Computed values

formula & space group & system & experimental value & functional & remark & result \\
\hline
W3S8O & Cmmm & - & - & r²SCAN & - & maximum first-shell O–neighbour separation r$_{max}$ 2.211 Å \\
ZnV2O6 & Amm2 & at 4 GPa & ZnV2O6 (C2/m) at ambient pressure: highest zone-centre phonon = 914 cm⁻¹ (powder, Raman) & r²SCAN & without LO-TO splitting & highest Γ-point phonon frequency 1076 cm-1 \\